Simulation summary

tetragonal InNi5S2 (I4/mmm, No. 139); r²SCAN; ΔH_f -0.29 eV atom⁻¹
KNaTeOF6 (P21/c); r²SCAN; net magnetic moment μ 0.00 μB/atom
trigonal CsMoS2O8 (P-3, No. 147); r²SCAN+U; ΔH_f -1.87 eV atom⁻¹
orthorhombic IrYSe3 (Pnma, No. 62); r²SCAN; mean atomic volume 21.0 Å^3/atom
triclinic SnHf10O21 (P-1, No. 2); PBEsol; shear modulus G 81 GPa; Young's modulus of elasticity 210 GPa
monoclinic IrLaO4 (P2_1/c, No. 14); r²SCAN; crystal density 8.24 g/cm^3; E_compound − E_competing phases 37 meV/atom; cohesion energy 5.79 eV atom⁻¹; DOS at the Fermi level 0.25 per eV per atom
orthorhombic Ir2W (Cmcm, No. 63); r²SCAN; intraband plasma frequency for a-axis polarisation 7.07 eV; intraband plasma frequency for b-axis polarisation 3.91 eV; ħω_p,c 5.32 eV
tetragonal IrFeSc4CsTe2 (P4/mmm, No. 123); r²SCAN; maximum atomic magnetic moment μ_max 2.02 μ_B; magnetisation μ_0M 0.05 T; abs((N_↑ − N_↓)/(N_↑ + N_↓)) at E_F 5 %; ferromagnetic stabilization energy relative to the lowest competing magnetic order 4 meV per magnetic atom
monoclinic HfInLaBaO6 (Pc, No. 7); r²SCAN; ΔH_f -3.20 eV atom⁻¹
Ba3Y4O9 (R32), (01-12) surface; r²SCAN; valence band maximum below the vacuum level 4.13 eV
BaV8O21 (P-1), (011) surface; r²SCAN; valence band maximum below the vacuum level 7.37 eV
Pd2AlGe (P21), (001) surface; r²SCAN; surface energy 1.02 J/m2
CsNO3 (Pnma), (101) surface; r²SCAN+rVV10; surface energy 0.22 J/m2
monoclinic bismuth trioxide (Bi2O3) (C2, No. 5); r²SCAN; mean atomic volume 18.2 Å^3/atom; vs measured: Bi2O3 (P-421c): volume = 16.91 Å³/atom (diffraction)
rhombohedral BiRb3Se3 (R3m, No. 160); r²SCAN+rVV10; crystal density 4.58 g/cm^3; E_compound − E_competing phases 75 meV/atom; cohesion energy 2.92 eV atom⁻¹
monoclinic Be2Y2SiO7 (P2_1, No. 4), site: Y1; a calculation of Ce³⁺'s light (r²SCAN+U ΔSCF and a learned potential's force constants); width of each of the two Ce³⁺ emission bands at 300 K 298 meV